First-principles data

When α-lead(II) orthovanadate is calculated with r2SCAN+U, the ρ_calc is 7.10 g cm⁻³ and the energy above the lowest-energy combination of other phases is -4 meV atom⁻¹.
We ran r2SCAN+rVV10 on RbTlGa2Te3 (space group C2/m) and found that its ρ_calc is 5.66 g cm⁻³, its energy above the lowest-energy combination of other phases is 14 meV atom⁻¹ and its atomisation energy per atom is 3.00 eV per atom.
We ran r2SCANh, of the electrons alone, at long wavelengths on AlGaCdSiAs4 (space group Pc) and found that its birefringence Δn is 0.065 and its refr. index is 3.099.
When CuTmO3 (space group Pnma) is calculated with r2SCAN+U+rVV10 with independent particles and r2SCAN+U+rVV10's gap, at long wavelengths, the long-wavelength birefringence in the independent-particle approximation is 0.228 and the independent-particle refractive index in the long-wavelength limit is 3.27.
We ran r2SCAN+rVV10 on the (011) surface of Ba16CuZn3Ga4N16 (space group Pmmm) and found that its surface formation energy is 0.73 J/m2.
We ran r2SCAN on AlGa4InN6 (space group Pmm2) and found that its total magnetic moment per atom is 0.00 μB/atom.
When galena (PbS) (space group Fm-3m) is calculated with optB86b-vdW, the total magnetic moment per atom is 0.00 μB/atom.
When TeSe (space group P4/nmm) is calculated with r2SCAN+rVV10, the energy width ΔE of the transparent range above the lowest plasmon resonance is 0.02 eV, the width of the spectral range with hyperbolic behavior is 0.98 eV, the C* is 8, the CIELAB L* is 84, the a* (CIE 1976 L*a*b*) is 5 and the CIELAB b* is -6.
When Hg2GaTe3I (space group Cm) (bands: hse06, direction: fastest, kelvin: 300, field: 100, length: 50) is calculated with ensemble Monte Carlo (on r2SCAN's valleys corrected by HSE06), the peak drift velocity v_p of electrons is 0.91 10⁷ cm/s, the field required for 90% of maximum electron velocity is 12 kV/cm, the relative decrease in electron velocity between the peak-velocity field and twice that field is 19 %, the drift velocity of electrons in an electric field of 100 kV/cm is 0.46 10⁷ cm/s, the average electron energy at 100 kV/cm is 0.512 eV and the electron ⟨v⟩ over the first 50 nm travelled at F = 100 kV/cm is 2.38 10⁷ cm/s.
We ran r2SCAN+rVV10 on Nb3Hf3Sb2 (space group R32) and found that its total magnetic moment per atom is 0.00 μB/atom.
When YInN2 (space group R-3m) is calculated with HSE06, the computed smallest direct gap is 2.95 eV.
We ran r2SCAN+U on VZr11O24 (space group P1) and found that its K_0 is 204 GPa.
When Ga3InN4 (space group Cm) is calculated with DD-r2SCANH with spin-orbit coupling, the computed band gap is 2.50 eV. Measurements on Ga3InN4 (alloy, P63mc) find a band gap of 2.55 eV (film, 105 nm, 295 K, optical transmission).
When MoTaB2 (space group Amm2) is calculated with r2SCAN, the K_0 is 312 GPa.
When CdMg3Sb8 (space group P1) is calculated with r2SCAN+rVV10, the ρ_calc is 4.51 g cm⁻³, the energy above the lowest-energy combination of other phases is 77 meV atom⁻¹ and the atomisation energy per atom is 2.57 eV per atom.
When the (0001) surface of NaLiYScSeS3 (space group R-3m) is calculated with r2SCAN (remark: may be polar), the surface formation energy is 1.20 J/m2.
When UBa2O5 (space group Pnma) is calculated with r2SCAN+U, the average volume per atom is 17.6 A^3/atom.
When LaNiO4 (space group P-1) is calculated with r2SCAN+U, the average volume per atom is 12.9 A^3/atom.
We ran r2SCANh on NdWN3 (space group Pna21) and found that its high-frequency dielectric constant is 10.39 and its frequency of the lowest-lying optic mode at the zone centre is 81 cm^-1.
We ran self-consistent phonons (a learned potential corrected by r2SCAN+rVV10, on DFT's structure as the potential relaxed it when warm) on Cd3Mg5Ag2I18 (space group P1) and found that its SCPH stabilisation temperature with a machine-learned force field corrected to the r2SCAN level is 0.0 K, its SCPH anharmonicity σ at room temperature excluding zero-point fluctuations (interatomic potential corrected to the r2SCAN level) is 0.35, its static frequency of the softest cell-doubling mode at room temperature (SCPH, r2SCAN-corrected potential) is 14 cm^-1, its static frequency of the lowest-lying zone-centre optic mode at room temperature by SCPH with an interatomic potential corrected to the r2SCAN level is 22 cm^-1, its lowest optical ω_static(Γ), if polar (SCPH, 300 K, r2SCAN-corrected MLP) is 22 cm^-1 and its SCPH lowest static phonon frequency of the superlattice at room temperature with an interatomic potential corrected to the r2SCAN level is 14 cm^-1.
When GaCdCsTe3 (space group C2/c) (temperature: 300) is calculated with Boltzmann equation in PET-MAD, on a structure that the potential relaxed and DFT didn't, the wave-like tunneling fraction of κ_L at room temperature from the Boltzmann transport equation with a machine learning potential is 27.71 %, the fraction of the scattering of heat-carrying phonons arising from four-phonon (4ph) processes at room temperature in a Boltzmann transport calculation with a machine learning interatomic potential (MLIP) is 12.2 %, the phonon mean free path at 50% cumulative lattice thermal conductivity at room temperature (BTE, machine-learning potential) is 17.8 nm, the lattice thermal conductivity along the a axis at room temperature from the Boltzmann transport equation with a machine learning interatomic potential is 0.59 W/m-K, the lattice thermal conductivity along the b axis at room temperature from the Boltzmann transport equation with a machine-learning potential is 0.58 W/m-K and the lattice thermal conductivity along [001] at room temperature obtained by solving the BTE with MLIP force constants is 0.29 W/m-K.
We ran r2SCAN on Bi3LuO6 (space group P31c) and found that its total magnetic moment per atom is 0.00 μB/atom.
We ran r2SCAN on Nb2Ta4Ba5CsO18 (space group Pmmm) and found that its lowest principal plasma energy is 2.81 eV, its ω_p,mid/ω_p,max (principal values) is 0.98, its flat-surface solar absorptance is 41 %, its visible light transmittance of a film 10 nm thick is 97 %, its localised surface plasmon Q factor (−ε_1/ε_2) for 633 nm light is 2.14 and its optical reflectivity at a wavelength of 633 nm is 65 %.
We ran r2SCAN on the (101) surface plane of RhSrO3 (space group Pnma) and found that its surface formation energy is 1.25 J/m2.